{"compound": "trigonal ordered TiS0.5Se1.5", "space_group": "P3m1, #156", "system": "substitutional tantalum impurity at the titanium site (next to 6 Se), 1 in 8", "method": "GFN1-xTB (tight binding)", "remark": "doubtful: it relaxed to a cell whose proportions differ from the given one's by over 8%", "density of states within about 0.4 eV of the Fermi level [states/eV per atom]": 0.849}
{"compound": "diamond-cubic Ge", "lab value": "shear modulus 52 GPa (diamond cubic, 300 K, square root of c44(c11-c12)/2 from single-crystal constants), Young's modulus 133 GPa (single crystal, 298 K, whisker, along its axis), C11 129.2 GPa (single crystal, 293 K, ultrasonic), C12 48 GPa (cubic, single crystal, 298 K), C44 67.1 GPa (at room temperature, by ultrasonic waves, on a single crystal)", "method": "GFN1-xTB (tight binding)", "density of states within about 0.4 eV of the Fermi level [states/eV per atom]": 0.060, "shear modulus (Hill average) [GPa]": 33.24, "Young's modulus (Hill average) [GPa]": 86.01, "elastic constant C11 [GPa]": 104.4, "elastic constant C12 [GPa]": 51.99, "elastic constant C44 [GPa]": 38.97}
{"compound": "tetragonal barium niobium titanium oxide Ba2NbTiO6", "space_group": "P4/mmm, #123", "method": "PBEsol", "density of states within about 0.4 eV of the Fermi level [states/eV per atom]": 0.199}
{"compound": "orthorhombic PtSi", "space_group": "Pnma", "system": "(010) surface, 5.4 Å film", "method": "PBEsol", "density of states within about 0.4 eV of the Fermi level [states/eV per atom]": 0.424}